Computed values

[r²SCAN] TbC₃O₆H₃ in R3m: density of states within about 0.4 eV of the Fermi level = 0.214 states/eV per atom, spin polarisation near the Fermi level = -100 %, largest spin moment on one atom = 5.831 μB [measured: ordered moment 8.86 μB (for Tb, 1.5 K, neutron powder diffraction in a 3 T field)]
[AM05] MgNi4P2 in P42/mnm: density of states within about 0.4 eV of the Fermi level = 0.527 states/eV per atom
[HSE06] Sc3CoIn2 in P4/mmm: density of states within about 0.4 eV of the Fermi level = 0.297 states/eV per atom, spin polarisation near the Fermi level = 11.13 %, largest spin moment on one atom = 1.793 μB
[OFR2] P₂ScZr in R3̄m: density of states within about 0.4 eV of the Fermi level = 0.371 states/eV per atom
[r²SCAN] As₄GeRh₁₀ in C2/m, Ag_Rh defect (site 4 of 5), 1 in 30: density of states within about 0.4 eV of the Fermi level = 0.391 states/eV per atom
[rev-vdW-DF2] Au₄InMgSc₂ in R3̄m, In_Au[0] defect (next to 6 Au, 1 In, 3 Mg and 4 Sc), 32-atom cell: density of states within about 0.4 eV of the Fermi level = 0.458 states/eV per atom
[HSE12] PdSe₂ (palladium diselenide) in Pa3̄, Ti_Pd defect, 1 in 8: density of states within about 0.4 eV of the Fermi level = 0.432 states/eV per atom
[r²SCAN] Al₄In₃P₄Sb₃ in R3m: density of states within about 0.4 eV of the Fermi level = 0.086 states/eV per atom